NiAs2 (Fm-3m), +1% uniaxial strain along [110] by PBEsol -> ρ 7.150 g/cm^3, average nearest-neighbor distance 2.495 Å, min. Ni–1NN distance 2.495 Å, longest Ni–neighbour distance in the first coordination sphere 2.516 Å, avg. transverse strain ε$_{T}$ -0.381 % [measured: unstrained NiAs2 (rammelsbergite, Pnnm): density 7.088 g/cm³ (299 K, X-ray cell volume)]
Hf2Zr2TiN5 (R-3m) by PBEsol -> ρ 9.787 g/cm^3, average nearest-neighbor distance 2.220 Å, lattice parameter a 3.161 Å, unit cell dimension c 38.67 Å, average nearest-neighbor distance at the 6-coordinate Ti site 2.178 Å
AlNO4 (P3221) by PBEsol -> ρ 2.958 g/cm^3, average nearest-neighbor distance 1.439 Å, lattice parameter a 4.413 Å, unit cell dimension c 10.48 Å, average nearest-neighbor distance at the 4-coordinate N site 1.370 Å
CoNiAl$_{2}$ (P4mm, No. 99) by PBEsol -> ρ 5.853 g/cm^3, average nearest-neighbor distance 2.390 Å, lattice parameter a 3.039 Å, unit cell dimension c 5.272 Å, average nearest-neighbor distance at the 14-coordinate Ni site 2.677 Å
defect chalcopyrite CdIn2Te4 (I-4) by PBE -> ρ 5.431 g/cm^3, average nearest-neighbor distance 2.852 Å, lattice parameter a 6.407 Å, unit cell dimension c 12.70 Å, average nearest-neighbor distance at the 4-coordinate In site 2.851 Å [measured: density 5.9 g/cm³ (defect chalcopyrite), a = 6.205, c = 12.401 Å (X-ray diffraction)]
Cd$_{3}$BiO$_{8}$ (R-3m, No. 166) by PBE -> ρ 5.178 g/cm^3, average nearest-neighbor distance 2.168 Å, lattice parameter a 6.790 Å, unit cell dimension c 16.25 Å, average nearest-neighbor distance at the 6-coordinate Cd site 2.250 Å
beta-tin nitride by PBE -> ρ 5.703 g/cm^3, average nearest-neighbor distance 2.051 Å, lattice parameter a 8.937 Å, unit cell dimension c 3.470 Å, average nearest-neighbor distance at the 4-coordinate Sn site 2.059 Å [measured: Sn3N4 (γ, spinel, Fd-3m): density 7.42 g/cm³]
HgBi2 (Fmmm) by PBEsol -> ρ 11.64 g/cm^3, average nearest-neighbor distance 3.050 Å, lattice parameter a 5.738 Å, lattice parameter b 9.966 Å, unit cell dimension c 12.35 Å, average nearest-neighbor distance at the 6-coordinate Hg site 3.263 Å
ordered Zr$_{0.5}$Ti$_{0.5}$N (R-3m, No. 166) by PBE -> ρ 6.383 g/cm^3, average nearest-neighbor distance 2.192 Å, lattice parameter a 3.138 Å, unit cell dimension c 15.29 Å, average nearest-neighbor distance at the 6-coordinate Ti site 2.168 Å
indium fluoride (Pm-3m, No. 221), -3% biaxial strain in the (110) plane by PBE -> ρ 3.998 g/cm^3, average nearest-neighbor distance 2.065 Å, min. In–1NN distance 2.034 Å, longest In–neighbour distance in the first coordination sphere 2.096 Å, ε$_{zz}$ (z normal to the (110) plane) 2.882 % [measured: unstrained InF3 (hexagonal, R-3c): density 4.39 g/cm³ (298 K)]
L12 Fe3Pd (Pm-3m) by PBE -> ρ 8.771 g/cm^3, average nearest-neighbor distance 2.637 Å, lattice parameter a 3.729 Å, average nearest-neighbor distance at the 12-coordinate Pd site 2.637 Å [measured: a = 3.818 Å (diffraction)]
rutile titanium dioxide by PBEsol -> ρ 4.257 g/cm^3, average nearest-neighbor distance 1.947 Å, lattice parameter a 4.598 Å, unit cell dimension c 2.947 Å, shortest Ti nearest-neighbor distance 1.947 Å [measured: density 4.25 g/cm³ (rutile, synthetic), a = 4.593, c = 2.961 Å (rutile)]
VCrS$_{4}$ (P-6m2, No. 187) by rVV10 -> ρ 3.708 g/cm^3, average nearest-neighbor distance 2.346 Å, lattice parameter a 3.145 Å, unit cell dimension c 12.08 Å, average nearest-neighbor distance at the 6-coordinate V site 2.362 Å
HfTiNbVN$_{4}$ (P2/m, No. 10) by PBEsol -> ρ 8.826 g/cm^3, average nearest-neighbor distance 2.150 Å, lattice parameter a 5.268 Å, lattice parameter b 3.053 Å, unit cell dimension c 5.285 Å, angle β between the conventional lattice vectors a and c 109.3 deg
WGeC$_{2}$ (P3m1, No. 156) by PBEsol -> ρ 9.443 g/cm^3, average nearest-neighbor distance 1.982 Å, lattice parameter a 3.184 Å, unit cell dimension c 22.47 Å, average nearest-neighbor distance at the 4-coordinate Ge site 1.975 Å
Fe$_{2}$ZrSi$_{2}$ (I4/mmm, No. 139) by PBEsol -> ρ 6.410 g/cm^3, average nearest-neighbor distance 2.359 Å, lattice parameter a 3.807 Å, unit cell dimension c 9.261 Å, average nearest-neighbor distance at the 4-coordinate Fe site 2.213 Å
WSbS$_{3}$ (P3m1, No. 156) by rev-vdW-DF2 -> ρ 5.982 g/cm^3, average nearest-neighbor distance 2.437 Å, lattice parameter a 3.690 Å, unit cell dimension c 9.459 Å, average nearest-neighbor distance at the 4-coordinate W site 2.322 Å
B2 rhodium aluminide (Pm-3m, No. 221) by PBE -> ρ 7.976 g/cm^3, average nearest-neighbor distance 2.599 Å, lattice parameter a 3.002 Å, average nearest-neighbor distance at the 8-coordinate Rh site 2.599 Å [measured: density 8.1 g/cm³ (X-ray), a = 2.986 Å (CsCl type)]
RbGaCuN$_{2}$ (P-4m2, No. 115) by LDA -> ρ 4.948 g/cm^3, average nearest-neighbor distance 2.182 Å, lattice parameter a 3.662 Å, unit cell dimension c 6.175 Å, average nearest-neighbor distance at the 4-coordinate Ga site 1.992 Å
La$_{2}$FeGaO$_{6}$ (R-3, No. 148) by PBE -> ρ 6.722 g/cm^3, average nearest-neighbor distance 2.087 Å, lattice parameter a 5.628 Å, unit cell dimension c 13.49 Å, average nearest-neighbor distance at the 6-coordinate Ga site 2.007 Å
RuIrSi$_{4}$ (P4/mmm, No. 123) by PBEsol -> ρ 7.464 g/cm^3, average nearest-neighbor distance 2.439 Å, lattice parameter a 3.978 Å, unit cell dimension c 5.701 Å, average nearest-neighbor distance at the 8-coordinate Ir site 2.460 Å
CaPbZr$_{2}$O$_{6}$ (P4mm, No. 99) by PBEsol -> ρ 6.137 g/cm^3, average nearest-neighbor distance 2.113 Å, lattice parameter a 4.079 Å, unit cell dimension c 8.550 Å, average nearest-neighbor distance at the 6-coordinate Zr site 2.094 Å
ordered CdS$_{0.2}$Se$_{0.4}$Te$_{0.4}$ (R3m, No. 160) by PBEsol -> ρ 7.058 g/cm^3, average nearest-neighbor distance 2.841 Å, lattice parameter a 4.039 Å, unit cell dimension c 50.32 Å, average Cd-site bond length (first coordination sphere) 2.881 Å
W$_{3}$GaN (Pm-3m, No. 221), -1.2% uniaxial strain along [001] by PBEsol -> ρ 15.60 g/cm^3, average nearest-neighbor distance 2.201 Å, min. N–1NN distance 2.017 Å, longest N–neighbour distance in the first coordination sphere 2.047 Å, avg. transverse strain ε$_{T}$ 0.252 %